Simulation summary

vacancy-ordered double perovskite cesium hexachlorohafnate, neutral hafnium vacancy, 36-atom cell, chemical potentials of the pure elements by PET-OMat-S (machine-learned potential) → defect formation energy 12.9 eV
Sn₂Si₃Ge₅ in Cm, arsenic replacing germanium (site 2 of 5), 1 in every 15 substituted by DFT (LDA) (remark: doubtful: it includes the strain energy of another functional's geometry) → substitutional energy 0.4 eV
Ag₆MgCl₈ in Fm-3m, neutral chlorine self-interstitial, calculated in a cell of 30 atoms by DFT (LDA) → calculated maximum gap around the Fermi energy 1.179 eV, calculated energy of the lowest unoccupied state relative to the highest occupied state 0.000 eV
Ga3As2Sb in I-4m2, (100) surface, 10.3 Å film by DFT-r2SCAN → ionization energy 4.9 eV
MoW₃ in Cmmm by r2SCAN+SOC → volume 16 A^3/atom
Ti₂HfC₃ in P-3m1 by SCAN → DOS within ~0.4 eV of E_F 0.134 states/eV per atom
Si₃C₂Sn in Cmc2₁ by MACE-MPA-0 (machine-learned potential) → Θ_D (elastic) 466.3 K
L12 MnNi3 in Pm-3m by DFT-PBEsol → net spin moment 1.1 μ_B/atom [experiment: saturation moment per atom 1.02 μB (atomically ordered)]
Bi₃Ga₂In in P3m1, neutral lithium at an interstitial site, calculated in a cell of 24 atoms by DFT-PBE → maximum atomic displacement in the host lattice 0.212 Å
CuSnO2 in P4mm, sheet, 1 layer by rev-vdW-DF2 → cleavage energy 0.2 J/m^2
cesium triiodide in Pnma by SCAN (remark: doubtful: it includes the strain energy of another functional's geometry) → formation enthalpy -1.1 eV/atom [experiment: formation enthalpy -361 kJ/mol (orthorhombic)]
orthorhombic MgGeN2 in Pna21, (010) surface, 10.0 Å film by PBE0@PBE → calculated direct band gap 4.147 eV [experiment: MgGeN2 (Pna21): band gap 4.28 eV (film, optical transmittance)]
AlBN2, (11-20) film, about 7 Å thick (on the ordered crystal's own axes), with In for the outermost Al by PBE0@PBE → ionization energy 5.3 eV
BiSn in I-4m2 by DFT (LDA) → volume 29 A^3/atom
InGa2Al2P5 in Imm2, Si substituting for Al (site 2 of 2), 10% Si by DFT (LDA) → lattice parameter along the a axis 3.879 Å, unit cell dimension b 3.881 Å, lattice parameter c 27.46 Å, mean dopant-site bond length (CN = 4) 2.277 Å, volumetric strain based on volume per atom -0.734 %
WMoRu6 in P-6m2, neutral W-on-Ru antisite (site 1 of 2), 24-atom cell, from the pure elements by MACE-MPA-0 (machine-learned potential) → defect formation energy 0.6 eV